Q: What does r²SCAN give for the (110) facet of tetragonal Co1 Fe2 Mn1 in #123 (5.9 Å film)?
A: The total magnetic moment per atom is 2.71 μB/atom.

Q: What does DFT-LDA give for the (111) surface of vacancy-ordered double perovskite Rb2TiCl6 in Fm-3m (5.9 Å film) (remark: doubtful: it includes the strain energy of another functional's geometry)?
A: The E_surf is 0.11 J/m2.

Experimentally, MgO (Fm-3m) has a mean surface energy of 1 J/m² (298 K, in vacuum).
Q: What does rigid-ion Morse (force field) give for the (110) surface of MgO in F-43m (4.9 Å film)?
A: The E_surf is 1.28 J/m2.

Q: What does GGA-PBE give for the (100) facet of monoclinic Re1 W4 in #12 (12.9 Å film)?
A: The E_surf is 3.51 J/m2.

Task: estimate the GGA-PBE result for the (11-20) facet of trigonal C1 W1 Zr1 in #156 (6.3 Å film).
Answer: mean nearest-neighbour distance 2.105 Å, separation of the film's two opposite outermost atomic planes 4.920 Å and shortest interatomic distance 1.993 Å

Task: estimate the GGA-PBE result for cubic Mg3 Se4 Sn1 in #221.
Answer: density 4.593 g/cm³, mean nearest-neighbour distance 2.841 Å, unit-cell parameter a 5.682 Å, mean separation ⟨d⟩ between tin and its 6 closest neighbors 2.841 Å and mean separation ⟨d⟩ between magnesium and its 6 closest neighbors 2.841 Å

Task: estimate the r²SCAN result for La4MgZn3 in Im-3m.
Answer: K_0 44 GPa

Q: What does EAM (force field) give for orthorhombic Al1 Co2 Pt1 in #47?
A: The K_0 is 169 GPa.

In the lab, Bi2 Mn1 Te4 (R-3m) shows an ordered moment of 4.04 μB (for Mn, 10 K, neutron powder diffraction).
Q: What does DFT-LDA give for rhombohedral Bi2 Mn1 Te4 in #166?
A: The largest single-site spin moment (m_max) is 4.083 Bohr magnetons.

As measured, bulk SnO2 (phase not stated) has a band gap of 3.5 eV (before swift heavy ion irradiation).
Task: estimate the DFT-LDA result for a sheet of SnO2 in P63mc (5 layers).
Answer: calculated band-gap energy 1.74 eV

Q: What does r²SCAN give for trigonal Au1 Cu1 Pd1 Sn2 in #156?
A: The atomic volume is 19.0 Å³/atom.

Task: estimate the GGA-PBEsol result for monoclinic La2 O1 S2 in #14.
Answer: ΔE_f -2.75 eV per atom

Q: What does r2SCAN+rVV10 give for the (11-20) facet of trigonal C2 Si1 W1 in #156 (7.7 Å film)?
A: The E_surf is 2.43 J/m2.

Q: What does GGA-PBE give for a neutral Nb vacancy (site 2 of 2) in TaNb3N4 in P-6m2 (32-atom cell)?
A: The near-Fermi-level density of states (DOS, window half-width ≈ 0.4 eV) is 0.285 states/eV per atom.

Q: What does revTPSS give for TiVO4 in P21/m?
A: The total magnetic moment per atom is 0.17 μB/atom.

Task: estimate the SevenNet-l3i5 (machine-learned potential) result for orthorhombic Hf2 O16 Si4 Sn1 Zr1 in #71.
Answer: K_0 240 GPa

Task: estimate the GGA-PBEsol result for a 2D slab of As1 Cl1 Fe2 (remark: doubtful).
Answer: E_vac − E_F 5.27 eV

As measured, LiTaO3 (R3c) has a smallest direct gap of 4.9 eV (298 K).
Task: estimate the HSE06@PBE result for ferroelectric LiTaO3 in #161.
Answer: calculated minimum vertical band gap 5.596 eV

Task: estimate the r²SCAN result for a neutral B interstitial in YNi2B2C in I4/mmm (30-atom cell).
Answer: near-Fermi-level density of states (DOS, window half-width ≈ 0.4 eV) 0.384 states/eV per atom

Task: estimate the GGA-PBE result for a neutral Sn interstitial in L12 Pd3Sn in Pm-3m (32-atom cell).
Answer: greatest distance moved by any host atom 0.655 Å

Experimentally, SiO2 (phase not stated) has a mean surface energy of 0.287 J/m² (surface free energy in vacuo).
Q: What does r²SCAN give for the (100) facet of stishovite (SiO2) in #136 (10.6 Å film)?
A: The E_surf is 1.33 J/m2.

Q: What does GGA-PBE give for the (10-10) facet of trigonal Cr1 Mn1 Se2 in #164 (6.6 Å film) (remark: not the ground state)?
A: The mean nearest-neighbour distance is 2.595 Å, the separation of the film's two opposite outermost atomic planes is 5.460 Å and the shortest interatomic distance is 2.574 Å.

Task: estimate the GGA-PBE result for In_W in cubic Nb3 W1 in #225 (1 in 8).
Answer: near-Fermi-level density of states (DOS, window half-width ≈ 0.4 eV) 0.978 states/eV per atom

Measurements on GaTe0.5Se0.5 (alloy, monoclinic, C2/m) find a band gap of 1.8 eV (nanostructure, photoluminescence).
Task: estimate the r²SCAN result for a 2D slab of trigonal Ga2 Se1 Te1 in #156 (1 layer).
Answer: calculated minimum vertical band gap 1.698 eV

Q: What does GGA-PBE give for the (001) facet of monoclinic Fe2 Ge1 Si1 in #4 (9.2 Å film)?
A: The near-Fermi-level density of states (DOS, window half-width ≈ 0.2 eV) is 0.798 states/eV per atom, the spin polarisation in the vicinity of the Fermi level is -48.04 % and the largest single-site spin moment (m_max) is 2.128 Bohr magnetons.

Task: estimate the SevenNet-l3i5+D3(BJ) (machine-learned potential) result for rhombohedral Ga1 In1 O6 Sc2 in #146.
Answer: atomic volume 11.6 Å³/atom

Task: estimate the LAK result for Al3P2As in C222 (remark: doubtful: it includes the strain energy of another functional's geometry).
Answer: ΔE_f -0.69 eV per atom

Q: What does SevenNet-l3i5 (machine-learned potential) give for tetragonal C5 Ta1 Zr4 in #139?
A: The lowest ω_opt(Γ) (< 0 if imaginary) is 93.48 cm⁻¹.

Task: estimate the r²SCAN result for S_Se in cubic Pd1 Se2 in #205 (1 in 16).
Answer: unit-cell parameter a 6.219 Å, average distance from the dopant site to its 4 nearest neighbors 2.492 Å and atomic volume change ΔΩ/Ω_0 -0.832 %

Task: estimate the PET-OMat-S (machine-learned potential) result for trigonal Cd6 S1 Se2 Te3 in #157.
Answer: VRH shear modulus G 13.62 GPa, aggregate Young's modulus Y (VRH) 36.66 GPa, highest phonon frequency at q = 0 for the cell used in the calculation 244.2 cm⁻¹, Cd2STe–Cd2SeTe mixing energy (P3m1 endmembers as reference) -0.991 meV atom⁻¹, Poisson's ratio (Voigt–Reuss–Hill average) 0.346 and v_L (polycrystal) 3.294 km s⁻¹

Experimentally, bulk In2S3 (β, I41/amd) has a smallest direct gap of 2.03 eV (300 K, optical).
Q: What does DFT-LDA give for the (0001) facet of epsilon-In2S3 (8.8 Å film)?
A: The calculated minimum vertical band gap is 1.690 eV.

Task: estimate the GGA-PBE result for orthorhombic Ge2 Si4 Ta3 in #21.
Answer: ΔE_f -0.37 eV per atom